Computed values

Cd2SO (Pmc21) by PET-MAD-S 1.6 (machine-learned potential) → Tr(κ_L)/3 at 300 K 3.462 W m-1 K-1, κ_l,avg (300 K, no isotope scattering) 3.520 W m-1 K-1
AlIn2Se2S2 (C2/m) by HSEsol → electronic density of states near the Fermi level (within about 0.4 eV) 0.194 states/eV per atom, ΔH_mix relative to In3Se2S2 (C2/m) and Al3Se2S2 (C2/m) 38.97 meV per atom
LaCo2NiC (P4/mmm) by HSE06 → calculated band-gap energy 0.0 eV
YScB4 (Pmmm), 1 + 1 superlattice by PBEsol → heat of formation -0.7 eV per atom
W3Rh2Pt (P4/mmm) by OFR2 → V/N 15 Å³ per atom
Zr2As (I4/mmm), +2% uniaxial strain along [001] by PBEsol+SOC → calculated band-gap energy 0.0 eV
Ba2Sr2ZnCd (Amm2) by r2SCAN → electronic density of states near the Fermi level (within about 0.4 eV) 0.896 states/eV per atom, maximum zone-centre vibrational frequency of the computational cell 106.0 cm^-1, ΔH_mix relative to Ba4ZnCd (Cmmm) and Sr4ZnCd (Cmmm) 2.847 meV per atom
CaLaZnIn (F-43m) by sX-LDA → calculated band-gap energy 0.0 eV
PdNiSi2 (P4/mmm) by PBEsol (remark: doubtful: it relaxed to a cell whose proportions differ from the given one's by over 8%) → heat of formation -0.4 eV per atom
Zn2AsI (I-42d) by r2SCAN+D3(BJ) → mean clamped-ion dielectric constant 7.013, long-wavelength refractive index n_∞ averaged over polarisation directions 2.648
PdTeO3 (P21/m), +1% biaxial strain in the (001) plane by r2SCAN+rVV10 → maximum first-shell bond length around tellurium 1.961 Å, (001) out-of-plane strain -0.852 %
RbCdBiBr3Cl3 (P1) by HSE06 → elastic Debye temperature θ_D 111.8 K
TiV2Au (F-43m) by r2SCAN → electron-phonon coupling parameter 0.559, electron mean free path at 300 K 1.935 nm
Cr3Si-type Ti3Pt by TM → electronic density of states near the Fermi level (within about 0.2 eV) 1.232 states/eV per atom
SrCaAu2Ag2 (C2/m) by r2SCAN → V/N 24 Å³ per atom
MgCO3 (P321) by r2SCAN (remark: without LO-TO splitting) → highest-frequency Γ mode without LO–TO splitting 1468 cm^-1; vs expt.: MgCO3 (R-3c): highest zone-centre phonon = 1446 cm⁻¹ (single crystal, Raman)
ZnCd5S2Te4 (P3m1) by r2SCAN → heat of formation -0.6 eV per atom
GdSnN (P4/nmm) by optB86b-vdW+U → total magnetic moment per atom 2.2 μB per atom
In2Ga2Al3As7 (R3m) by r2SCANh → V/N 24 Å³ per atom
Ba2LaNbO6 (R-3) by B3LYP+SOC → calculated direct band gap 5.087 eV
Ca2Mg4Te3S3 (C2/m) by PBEsol → mean clamped-ion dielectric constant 6.741, long-wavelength refractive index n_∞ averaged over polarisation directions 2.596
Zr2BTe (P63/mmc) by PBEsol (remark: without LO-TO splitting) → highest-frequency Γ mode without LO–TO splitting 509 cm^-1
Zr4GaC2S (P-6m2) by r2SCAN → electron-phonon resistivity at 300 K 26 μΩ-cm
TiVTa2C4 (P2/m) by PET-MAD-S 1.6 (machine-learned potential) → compression modulus 236 GPa
Hg4SiGe3Te4 (P3m1), -2.25% biaxial strain in the (0001) plane by r2SCAN → a-axis lattice constant 8.192 Å, c 5.774 Å, theoretical density 7.714 g/cm3, mean nearest-neighbour distance 2.812 Å, distance from tellurium to the closest atom in its first coordination shell 2.709 Å, maximum first-shell bond length around tellurium 2.842 Å
MgZn3O4 (Amm2) by SevenNet-0 (machine-learned potential) → heat of formation -1.7 eV per atom
Li3Te (Pm-3m), on the lattice of Ag3Te by PBEsol → electron-phonon resistivity at 300 K 19 μΩ-cm
In4Au4BiSb3 (P-43m) by HSE06 (remark: doubtful) → electronic density of states near the Fermi level (within about 0.4 eV) 0.486 states/eV per atom
CdS (P3121) by HSE06 (remark: doubtful: the result may owe much to the strain of another method's geometry) → calculated band-gap energy 1.6 eV; vs expt.: CdS (P63mc): band gap = 2.58 eV (at 1.3 K)
RaAu2Br6 (Immm) by HSE06 (remark: doubtful: it relaxed to a cell whose proportions differ from the given one's by over 8%) → V/N 34 Å³ per atom
V2Ni2PtPd (Pmm2) by WC → electronic density of states near the Fermi level (within about 0.2 eV) 0.836 states/eV per atom
KLiMgSe2 (I-4m2) by MACE-MPA-0+D3(BJ) (machine-learned potential) → compression modulus 30 GPa